Simulation summary

- CaPdF5 (C2/c, No. 15): DFT-r2SCAN largest spin moment within a sphere 0.52 μB, mean spin splitting in the top 1 eV of filled states 0.005 eV, mean spin splitting in the bottom 1 eV of empty states 0.004 eV, best other order less best altermagnet -0.1 meV per magnetic atom
- Ba2BiFeS5 (Pnma, No. 62): r²SCAN+rVV10 largest spin moment within a sphere 3.47 μB, best other order less best altermagnet -12 meV per magnetic atom; vs experiment: ordered moment = 3.78 μB (orthorhombic Pnma, for Fe, neutron powder diffraction)
- SrMnC (P4/nmm, No. 129): r²SCAN+rVV10 largest spin moment within a sphere 1.94 μB
- beta-Cu5O2(SeO3)2Cl2: r²SCAN+U largest spin moment within a sphere 0.67 μB, best other order less best altermagnet -4.8 meV per magnetic atom
- TiFeGe2 (P4/nmm, No. 129): DFT-r2SCAN largest spin moment within a sphere 2.83 μB
- NaHf2VF11 (C2/m, No. 12): r²SCAN+U largest spin moment within a sphere 2.28 μB
- NbV2Al (Fm-3m, No. 225): DFT-r2SCAN largest spin moment within a sphere 2.10 μB
- Rb3LiPa2Te6 (C2/m, No. 12): r²SCAN+rVV10 largest spin moment within a sphere 1.07 μB
- SrNi2(PO4)2·2H2O (C2/m, No. 12): r²SCAN+U largest spin moment within a sphere 1.72 μB, best other order less best altermagnet -4.8 meV per magnetic atom
- Bi2NiTiO6 (P21/c): r²SCAN+U largest spin moment within a sphere 1.70 μB, best other order less best altermagnet -4.0 meV per magnetic atom
- Ru2PdPt8 (C2/m): DFT-r2SCAN largest spin moment within a sphere 0.65 μB
- BiCu2O4 (Fddd, No. 70): r²SCAN+U largest spin moment within a sphere 0.62 μB, best other order less best altermagnet -32 meV per magnetic atom
- Li3NpO4 (I4/mmm, No. 139): r²SCAN+U largest spin moment within a sphere 1.71 μB
- K2PuW3O12 (R-3m, No. 166): r²SCAN+U largest spin moment within a sphere 3.52 μB
- Mn5Rh (Amm2, No. 38): DFT-r2SCAN largest spin moment within a sphere 3.75 μB
- Sr2Cr2O5N (P4/mmm, No. 123): r²SCAN+U largest spin moment within a sphere 1.54 μB
- MgFeAlO4 (P4122, No. 91): r²SCAN+U largest spin moment within a sphere 4.02 μB, best other order less best altermagnet -8.0 meV per magnetic atom
- K4PbPu3O12 (R-3, No. 148): r²SCAN+U largest spin moment within a sphere 1.97 μB
- LaMnCuC (P4/nmm): DFT-r2SCAN largest spin moment within a sphere 2.55 μB
- Ti2RhAu (P4/mmm): DFT-r2SCAN largest spin moment within a sphere 0.60 μB
- LaFeBC (P4/nmm): DFT-r2SCAN largest spin moment within a sphere 2.68 μB
- WOF3 (P212121, No. 19): r²SCAN+U largest spin moment within a sphere 0.42 μB, mean spin splitting in the top 1 eV of filled states 0.001 eV, mean spin splitting in the bottom 1 eV of empty states 0.004 eV, best other order less best altermagnet 1.6 meV per magnetic atom
- Tl2AgNpS4 (P2/m, No. 10): DFT-r2SCAN largest spin moment within a sphere 2.62 μB
- SrCr6S8 (R-3, No. 148): DFT-r2SCAN largest spin moment within a sphere 2.88 μB